{"compound": "SnGe2Te3", "space_group": "P4/mmm", "method": "PBE", "remark": "doubtful: it includes the strain energy of another functional's geometry", "formation enthalpy [eV per atom]": -0.12}
{"compound": "TiZr2Se6", "space_group": "Immm", "method": "PBE", "mean density of states in a window of roughly ±0.2 eV centred on E_F [states/eV per atom]": 0.574, "spin polarization near E_F [%]": 62.25, "largest local spin magnetic moment μ_spin [μ_B]": 0.506}
{"compound": "BiPd", "space_group": "Cmc21", "system": "+0.8% biaxial strain parallel to (100)", "method": "PBEsol", "volume [Å³ per atom]": 21.0, "lab value": "unstrained BiPd (Cmc21): volume = 20.90 Å³/atom (diffraction)"}
{"compound": "wurtzite GaAs", "space_group": "P63mc", "system": "on the lattice of AlAs", "method": "HSE06", "calculated lowest direct bandgap [eV]": 1.055, "lab value": "unstrained GaAs (sphalerite, F-43m): band gap = 1.42 eV (298 K)"}
{"compound": "ZrSnSe4", "space_group": "Imma", "method": "MACE-MPA-0 (machine-learned potential)", "bulk modulus B_0 [GPa]": 25}
{"compound": "In3As2Sb", "space_group": "Cm", "method": "r2SCAN", "formation enthalpy [eV per atom]": -0.32}
{"compound": "CoCuSbP", "space_group": "P3m1", "system": "+2% biaxial strain in the (11-20) plane", "method": "SevenNet-0 (machine-learned potential)", "volume [Å³ per atom]": 16.0}
{"compound": "TiNb3C2N2", "space_group": "P3m1", "system": "-0.5% biaxial strain parallel to (0001)", "method": "PBE", "mean density of states in a window of roughly ±0.4 eV centred on E_F [states/eV per atom]": 0.527, "strain energy per atom [meV per atom]": 1.153, "average in-plane stress (σ_xx + σ_yy)/2 (tensile > 0) [GPa]": -3.221}
{"compound": "InBiSb4Se6Te3", "system": "2D sheet, in-plane ε_xx = ε_yy = +1.2%", "method": "PBE", "remark": "doubtful", "ionisation energy [eV]": 5.21}
{"compound": "PbTiO2S", "space_group": "P4mm", "system": "at 5 GPa", "method": "PBE", "remark": "doubtful", "static dielectric constant κ": 60.6}
{"compound": "ScGaO3", "space_group": "C2/m", "system": "+2.25% shear strain between [001] and [010]", "method": "PBEsol", "average electron effective mass [m_e]": 0.43}
{"compound": "Fe2Co3Ni3", "space_group": "R-3m", "method": "PBEsol", "mean density of states in a window of roughly ±0.2 eV centred on E_F [states/eV per atom]": 1.479, "spin polarization near E_F [%]": -78.50, "largest local spin magnetic moment μ_spin [μ_B]": 2.692}
{"compound": "NbZrWN3", "space_group": "I4mm", "method": "PBEsol", "remark": "doubtful: it includes the strain energy of another functional's geometry", "formation enthalpy [eV per atom]": -1.22}
{"compound": "Cu9InSn2", "space_group": "P2", "method": "PBEsol", "formation enthalpy [eV per atom]": 0.04}
{"compound": "TlMnVF7", "space_group": "Cmcm", "method": "PBE+U", "lattice parameter a [Å]": 6.567, "b [Å]": 10.85, "c-axis length [Å]": 8.146}
{"compound": "Mg4ZnCdO6", "space_group": "Pm", "system": "+1% biaxial strain parallel to (001)", "method": "r2SCAN", "longest center-to-vertex distance in the Mg coordination polyhedron [Å]": 2.179, "out-of-plane strain ε_⊥ for the (001) orientation [%]": -0.536}
{"compound": "Sc4AlGaN6", "space_group": "C2/m", "method": "PBE", "bulk modulus B_0 [GPa]": 206}
{"compound": "Ga8SnGeO16", "space_group": "P-1", "system": "-2% biaxial strain in the (010) plane", "method": "r2SCAN", "volume [Å³ per atom]": 11.1}
{"compound": "NaSbO3", "space_group": "P4/mbm", "method": "MACE-MPA-0 (machine-learned potential)", "bulk modulus B_0 [GPa]": 137}
{"compound": "Cd4ZnHgTe6", "space_group": "Pm", "system": "uniaxially strained by +2.25% along [010]", "method": "r²SCAN+D3(BJ)", "average electron effective mass [m_e]": 0.07}
{"compound": "BaTiO3", "space_group": "Amm2", "system": "at 2.5 GPa", "method": "MACE-MPA-0 (machine-learned potential)", "volume [Å³ per atom]": 13.2, "lab value": "BaTiO3 (Amm2) at ambient pressure: volume = 12.87 Å³/atom (diffraction)"}
{"compound": "TiSiC2", "space_group": "P3m1", "system": "uniaxially strained by -1.6% along [11-20]", "method": "PBEsol", "lattice parameter a [Å]": 3.185, "c-axis length [Å]": 15.91, "density [g/cc]": 3.602, "average nearest-neighbor distance ⟨d_NN⟩ [Å]": 1.932, "shortest Ti–neighbor distance in the first coordination shell [Å]": 1.975, "longest center-to-vertex distance in the Ti coordination polyhedron [Å]": 2.071}
{"compound": "NbAg", "space_group": "P4/mmm", "system": "+1.5% biaxial strain in the (001) plane", "method": "LAK", "mean density of states in a window of roughly ±0.2 eV centred on E_F [states/eV per atom]": 0.933, "mean magnitude of the group velocity on the Fermi surface [10⁵ m/s]": 5.329}
{"compound": "Cu2ZnO4", "space_group": "I41/amd", "system": "-1.5% biaxial strain parallel to (100)", "method": "MACE-MPA-0+D3(BJ) (machine-learned potential)", "volume [Å³ per atom]": 11.0}